Computed values

GGA-PBE predicts that Ni3In (Cmmm) (cell parameters taken from PdNi3) has a net magnetic moment of 0.1 μB per atom. DFT-LDA predicts that Si5C3Ge2 (I-4m2) (+1.2% strain applied along the [001] axis) has a density of states within about 0.2 eV of the Fermi level of 0.231 states/eV per atom. vdW-DF2 predicts that TiZrHfN3 (P3m1) (remark: doubtful: the k-mesh, or the interpolation on it, may be too coarse) has a density of states within about 0.2 eV of the Fermi level of 0.348 states/eV per atom. AM05 predicts that Nb2ScLaO8 (I-4) has a formation energy of -3.2 eV per atom. HSE06@PBE gives CsAu3Se2 (P-3m1) (-0.75% biaxial strain in the (10-10) plane) a theoretical band gap of 2.0 eV. GGA-PBE gives LiAgSiO3 (Pmm2) (remark: doubtful) a hole mass (harmonic mean over directions) of 1.206 m_e. GGA-PBEsol gives WTeO6 (P4mm) a mean electron effective mass of 0.31 electron masses. GGA-PBEsol gives Ag10YK (P6/mmm) (-0.8% strain applied along the [1-100] axis) a density of states within about 0.4 eV of the Fermi level of 0.412 states/eV per atom, an energy relative to the unstrained cell of 0.290 meV/atom and a uniaxial stress, positive in tension of -0.570 GPa. LDA (VWN)+SOC gives V2MoRu (Fm-3m) (at 1.5 GPa) (remark: doubtful) a mean Fermi velocity of 2.892 10⁵ m/s. r²SCAN gives VTaTiSi6 (P2) ((001)-plane biaxial strain: -2%) a volume of 13 Å³ per atom. When W (Im-3m) is measured, the volume is 15.85 Å³/atom (298 K, diffraction). DFT-LDA gives W (Im-3m) a volume of 15 Å³ per atom. PET-OMat-S (machine-learned potential) predicts that Ag3YB (Pm-3m) has a longitudinal speed of sound in a polycrystal of 4.217 km/s, a transverse speed of sound in a polycrystal of 1.995 km/s and an elastic Debye temperature of 255.0 K. SevenNet-l3i5 (machine-learned potential) gives Pb2SSe (P4/nmm) a formation energy of -0.6 eV per atom. GGA-PBE predicts that In3NPAs (Imm2) (sheared by +2.25% between the [010] and [001] axes) has an energy relative to the unstrained cell of 1.360 meV/atom and a shear stress of 0.847 GPa. GFN1-xTB (tight binding) gives Al5P3As2 (R3m) a bulk modulus of 69 GPa. GGA-PBEsol predicts that AlTi3O6 (R3) has a formation energy of -3.0 eV per atom. GFN1-xTB (tight binding) gives Ni2CoRuSi8 (R3m) (at a pressure of 6 GPa) a volume of 14 Å³ per atom. When Fe2PO5 (I41/amd) is measured, the volume is 11.13 Å³/atom (17 K, diffraction). GGA-PBEsol predicts that beta-Fe2PO5 has a volume of 11 Å³ per atom. GGA-PBE predicts that ZrTiPb2O6 (P4/mmm) has a formation energy of -2.4 eV per atom. GGA-PBEsol predicts that CdMn5Se (P4/mmm) ((001)-plane biaxial strain: +1.6%) has a lattice constant a of 3.881 Å, a lattice constant c of 6.706 Å, a density of 7.660 g/cm³, a mean distance to the nearest neighbour of 2.512 Å, a shortest distance from Cd to its first shell of neighbours of 2.703 Å and a longest distance from Cd to its first shell of neighbours of 2.745 Å. GGA-PBEsol predicts that monoclinic CoGe ((001)-plane biaxial strain: -0.8%) has a density of states within about 0.2 eV of the Fermi level of 0.544 states/eV per atom, an energy relative to the unstrained cell of 1.808 meV/atom and a mean in-plane stress, positive in tension of -2.680 GPa. PBE+D3(BJ) predicts that LiAg2 (P6/mmm) (remark: without LO-TO splitting) has a highest zone-center phonon frequency of 250 cm⁻¹. PET-OMat-S (machine-learned potential) gives TaGe2 (I4/mmm) (uniaxial ε_[100] = +3%, ε_⊥ = 0) (remark: without LO-TO splitting) a highest zone-center phonon frequency of 204 cm⁻¹. PBE+D3(BJ) gives Mo2S3Se (P3m1) (remark: without LO-TO splitting) a highest zone-center phonon frequency of 461 cm⁻¹. DFT-LDA gives CaAl2HfO6 (P4/mmm) a mean electron effective mass of 0.53 electron masses. GGA-PBE predicts that SiGe (Pmna) (sheared by +1.5% between the [100] and [010] axes) has a lowest optical phonon at the zone centre (negative if imaginary) of 72.33 cm⁻¹. r²SCAN predicts that ScBe5 (P6/mmm) ((0001)-plane biaxial strain: -1%) has a density of states within about 0.2 eV of the Fermi level of 0.260 states/eV per atom, an energy relative to the unstrained cell of 1.881 meV/atom and a mean in-plane stress, positive in tension of -2.753 GPa. HSE06@PBE predicts that ZnSnSe2 (R3m) has a theoretical band gap of 0.9 eV. PBE+D3(BJ) predicts that SnReS3Se (P3m1) (+1.2% uniaxial strain along [0001]) has a mean transverse strain of -0.104 %. r²SCAN gives In4NPAs2 (P1) (P1-ordered, unlike-pair fraction 58%) an energy relative to the Cm order with 46% unlike pairs of -9.774 meV/atom. GGA-PBE gives InKH2O2 (Amm2) a density of 3.224 g/cm³, a mean distance to the nearest neighbour of 1.441 Å, a lattice constant a of 3.994 Å, a lattice constant b of 4.043 Å, a lattice constant c of 11.99 Å and a mean distance from the In site to its first shell of neighbours of 2.272 Å. PBE+D3(BJ) gives a two-dimensional structure of SnO (uniaxial ε = +2% along the shortest lattice translation) an energy relative to the unstrained cell of -0.137 meV/atom and a uniaxial stress, positive in tension of -0.065 N/m.